DFT results

With PBEsol, we obtain for Rb5CuBiAs (R3m, no. 160) a volume of 37.3 Å³/atom.

Calculations on CdBe2ZnS4 (P3m1, no. 156) with HSE06 yield a volume of 18.3 Å³/atom.

Calculations on IrGa (P6_3/mmc, no. 194) with rSCAN yield a volume of 15.8 Å³/atom. Measurements on IrGa (Pm-3m) find a volume of 13.55 Å³/atom (diffraction).

With r2SCAN, we obtain for La2CoIr3B4C2 (P-4m2, no. 115) a volume of 12.8 Å³/atom.

Calculations on Zr5Tl (Cmmm, no. 65) (under biaxial strain of +0.8% in the (010) plane) with PBEsol yield a volume of 22.0 Å³/atom.

Calculations on Al8P5Bi3 (Amm2, no. 38) with PBEsol yield a volume of 24.1 Å³/atom.

With r2SCAN+D4, we obtain for GaSe (Fm-3m) a volume of 20.2 Å³/atom. In the lab, GaSe (P63/mmc) shows a volume of 24.24 Å³/atom (diffraction).

Calculations on CaCoSb2 (P4/nmm, no. 129) (P = 2 GPa) with MACE-MPA-0 (machine-learned potential) yield a volume of 22.8 Å³/atom.

Calculations on In3AlSbP2As (Ima2) (-2% biaxial strain in the (001) plane) with PBEsol yield a volume of 26.4 Å³/atom.

Calculations on Au2In2Sn (P-3m1, no. 164) with rMS-RPBEl yield a volume of 23.7 Å³/atom.

With PET-OMat-S (machine-learned potential), we obtain for AgNi3In (P-1, no. 2) a volume of 14.2 Å³/atom.

Calculations on Ga3In3P2Sb4 (Cm, no. 8) with r2SCAN yield a volume of 28.7 Å³/atom.

Calculations on YSc6InN8 (C2/m, no. 12) (under biaxial strain of +2% in the (001) plane) with SevenNet-0 (machine-learned potential) yield a volume of 12.4 Å³/atom.

Calculations on CeCu2Sn2 (I4/mmm, no. 139) with LDA yield a volume of 19.9 Å³/atom.

With PBEsol, we obtain for NdAlSi2 (P-3m1, no. 164) a volume of 20.0 Å³/atom.

With r2SCAN, we obtain for Hg2PoTe (P4/mmm, no. 123) (uniaxial strain ∥ [110]: +2%) a volume of 29.7 Å³/atom.

Calculations on Ba3GeO (Pm-3m, no. 221) with r2SCAN yield a volume of 30.9 Å³/atom.

Calculations on UCoP2 (P4/nmm) (+2% uniaxial strain along [001]) with PET-OMat-S (machine-learned potential) yield a volume of 15.8 Å³/atom.

With LDA, we obtain for Al3As2Sb (Immm, no. 71) a volume of 19.7 Å³/atom.

With GFN1-xTB (tight binding), we obtain for In5AlP5Sb (Pmm2, no. 25) (uniaxial strain ∥ [100]: -2%) a volume of 26.3 Å³/atom.

Calculations on W4PtGaS8 (F-43m, no. 216) with HSE12s yield a volume of 17.9 Å³/atom.

With MACE-MPA-0 (machine-learned potential), we obtain for Ti2InAl (P4/mmm, no. 123) (under biaxial strain of +0.8% in the (100) plane) a volume of 17.7 Å³/atom.

Calculations on V2TiSi2C5 (P3m1) (-0.5% biaxial strain in the (0001) plane) with r2SCAN yield a volume of 11.3 Å³/atom.

With PBEsol, we obtain for Ru6Pd5Ni (Immm, no. 71) a volume of 13.6 Å³/atom.